compound	space group	case	method	volume [Å³ per atom]	experiment
InB4NAs4	R3m	+2.4% (10-10) biaxial strain	HSE06	14.6	-
Mn2Fe2Ni	I4mm	under uniaxial strain of +1% in the [001] direction	HSE06	14.2	-
MgTiPd2	Fm-3m	-	HSE06	15.6	-
ZrWSe4	P2/m	-	r2SCAN+rVV10	22.6	-
ScInZr2C4	Cmmm	-	MACE-MPA-0 (machine-learned potential)	13.3	-
Ru3Ga	I4/mmm	-	MACE-MPA-0 (machine-learned potential)	14.0	-
CuAu2SbSe4	I-4	-	HSE06	25.5	-
MoRuIrSi3	Pmm2	-	HISS	15.5	-
Ca4BiTeSBr	I-4m2	-	rev-vdW-DF2	29.9	-
MgAu2Al	Fm-3m	-	AM05	16.6	-
KMg4Sb3	R-3m	-	r²SCAN	30.5	-
YTaC2	R-3m	-	HSE12	13.0	-
Hg3SSe2	Cc	-	r2SCAN+D3(BJ)-ATM	28.0	-
W5TaAl2	P-4m2	-	mBEEF	15.2	-
Si2SeS2	Cc	-	LDA	26.1	-
La5P4As	Immm	-	SevenNet-l3i5 (machine-learned potential)	28.0	-
Ga3NAs2	P3m1	under 1.5 GPa pressure	LDA	18.0	-
CrAu5	Cmmm	-	HSEsol	16.7	-
CsAgPo	P4/nmm	-	HSE06	38.8	-
Ca2SnO4 (dicalcium stannate)	Pbam	under 9 GPa pressure	r²SCAN	12.3	Ca2SnO4 (Pbam) at ambient pressure: volume = 13.02 Å³/atom (diffraction)
MgLaCuP2	P3m1	-0.8% (11-20) biaxial strain	OFR2	19.9	-
TiNbTa4	F-43m	-	MACE-MPA-0 (machine-learned potential)	19.2	-
Cd5Hg2S6Se	Imm2	under uniaxial strain of +2% in the [100] direction	GGA-PBEsol	25.5	-
CsLaS2	R3m	-	vdW-DF-C09	31.6	-
ordered Mg0.2Zn0.8O	I4/mmm	+1.5% (100) biaxial strain	r²SCAN	9.9	-
Hf2TiTe3H6	Cm	-	PET-MAD-S 1.6 (machine-learned potential)	13.6	-
In8P4As3Sb	P3m1	-	AM05	27.7	-
Pt3Pd3Ag3In2Ga	Cmm2	-	GGA-PBEsol	15.9	-
BeHg3S4	P-43m	-	PET-OMat-S (machine-learned potential)	23.1	-
Sc4Nb4Sn3Ge	I4mm	-	HISS+SOC	20.8	-
ZnIn4As4S	R3m	-	GAM	29.2	-
C40 chromium disilicide	-	under uniaxial strain of -3.6% in the [0001] direction	PET-OMAD-S+D3(BJ) (machine-learned potential)	11.0	unstrained CrSi2 (P6422): volume = 12.02 Å³/atom (diffraction)